Simulation summary

r2SCAN meta-GGA gives Ca₆C₉H₉I₂Br₁₀ (P3̄, #147) a volume of 21.9 Å³/atom.
HSE06 hybrid DFT predicts that PdK₂S (P3₁21, #152) has a calculated band gap of 1.63 eV.
r2SCAN meta-GGA gives Mn3Pd (Pmmm) a formation energy of -0.27 eV/atom.
r2SCAN+rVV10 gives NiAs-type zirconium monotelluride (P6₃/mmc, #194) a volume of 23.8 Å³/atom. Experimentally, it has a volume of 22.49 Å³/atom (diffraction).